First-principles data

Calculations on stannite Cu2HgSiTe4 (temperature: 300, bands: hse06, carriers: holes, doping: 19) with r²SCAN's bands fitted to HSE06's (with spin-orbit coupling) yield a band gap of the bands used, in HSE06 with spin-orbit coupling of 0.65 eV. With r2SCAN, we obtain for Nb4C3N (I4/mmm) a magnetic moment of 0.00 μB per atom. Calculations on HfNbC2 (R-3m) with r2SCAN yield a density of 10.38 g/cm³, an energy above competing phases of -6 meV/atom, a cohesive energy of 7.89 eV/atom and a states at Fermi level of 0.31 per eV per atom. Calculations on the (0 1 1) surface of Cs2Ba3O (Pmmn) with r2SCAN (remark: perhaps lowered by a distortion) yield a surface energy of 0.14 J/m². Calculations on PdGa2 (Fm-3m) with r2SCAN yield a bulk modulus of 111 GPa. With Meep, on r²SCAN with the gap of HSE06, we obtain for GeClF (P213) a wire-grid extinction ratio at 193 nm of 43.2 dB and a wire-grid transmittance at 193 nm of 28 %. With r2SCAN, we obtain for K12WO6 (R-3) a shear modulus of 3 GPa and a Young's modulus of 7 GPa. Calculations on CsRbMgGeTe4 (C2) with DD-r²SCANH with spin-orbit coupling yield an excess of the least direct gap over the band gap by DD-r2SCANH of 0.18 eV. With r²SCAN+rVV10, we obtain for MgIn2GeN4 (I-4) a magnetic moment of 0.00 μB per atom. With r2SCAN, we obtain for SrCdO2 (Pnma) a formation energy of -2.13 eV per atom. With HSE06, we obtain for Sb2S3 (R-3m) a computed band gap of 0.69 eV. Experimentally, Sb2S3 (Pnma) has a band gap of 1.68 eV. With r2SCAN, we obtain for BaZn2P2 (P-3m1) a density of 4.97 g/cm³ and a cohesive energy of 3.15 eV/atom. Calculations on Cd4SiAs4 (P21) (spin polarisation off) with r²SCAN+rVV10 yield a formation energy of -0.13 eV per atom. With r²SCAN+rVV10, we obtain for Tm3S4 (C2/m) a density of 6.67 g/cm³, an energy above competing phases of -2 meV/atom and a states at Fermi level of 0.23 per eV per atom. With r2SCAN, we obtain for Ta3Ru2 (P4/nmm) a bulk modulus of 254 GPa. Calculations on B4 magnesium selenide with r²SCAN+rVV10 yield a bulk modulus of 51 GPa. In experiments on MgSe (Fm-3m), the bulk modulus is 62.8 GPa (powder, energy-dispersive X-ray diffraction under pressure). With HSE06, we obtain for Li2ZnTe2 (Fdd2) (carriers: both) a least vertical distance from the holes' band to the next, near its edge, in HSE06 of 0.05 eV and a greater of the two carriers' density-of-states masses in HSE06 of 0.64 mₑ. Calculations on Y6BeI12 (R-3) with PBEsol yield a bulk modulus of 18 GPa. With Boltzmann equation in r²SCAN+rVV10, we obtain for SnGe2Te3 (P3m1) (remark: without scattering by electrons) a mean lattice thermal conductivity at 300 K by the Boltzmann equation in r2SCAN of 1.38 W/(m K). With r2SCAN, we obtain for Na3GaVO4 (P3m1) a mean absorption of a small sphere in water from 700 to 1350 nm of 28.9 μm² per μm³ and a mean absorption of a small sphere in water from 400 to 700 nm of 3.7 μm² per μm³. Calculations on KNaSi2 (I41/acd) with r2SCAN yield a computed band gap of 1.31 eV. With r²SCAN+rVV10, we obtain for NaSbSeS (Cc) a density of 4.05 g/cm³ and a cohesive energy of 3.18 eV/atom. Calculations on Ca2AuP (Fm-3m) with r2SCAN yield a formation energy of -1.04 eV per atom. With Boltzmann equation in PET-MAD, on a structure that the potential relaxed and DFT didn't, we obtain for cadmium selenide (CdSe) (P42/mnm) (temperature: 300) a mean lattice thermal conductivity at 300 K by the Boltzmann equation in a learned potential of 2.42 W/(m K), a lattice thermal conductivity in its best direction at 300 K by the Boltzmann equation in a learned potential of 2.94 W/(m K), a lattice thermal conductivity in its worst direction at 300 K by the Boltzmann equation in a learned potential of 2.17 W/(m K), a ratio of the best direction's lattice thermal conductivity to the worst's at 300 K by the Boltzmann equation in a learned potential of 1.35, a mean lattice thermal conductivity with one isotope of each element at 300 K by the Boltzmann equation in a learned potential of 2.45 W/(m K) and a mean width of the phonons, as a share of their frequency, at 300 K by the Boltzmann equation in a learned potential of 3.71 %. Experimentally, CdSe (wurtzite, P63mc) has a thermal conductivity of 6.2 W/(m K) (single crystal).